Calculated properties

Pt<sub>6</sub>TaTi<sub>5</sub> (Cmmm) by EAM (force field) => V/N 16.2 Å3/atom
cotunnite-type calcium hydride (Pnma) by DFT-PBEsol => V/N 11.4 Å3/atom; vs experiment: volume 12.23 Å³/atom (293 K, diffraction)
HfZr2O (C2), at 6 GPa by DFT-r2SCAN => V/N 17.0 Å3/atom
Bi<sub>2</sub>Ba<sub>4</sub>O (I4mm) by mBEEF => V/N 38.1 Å3/atom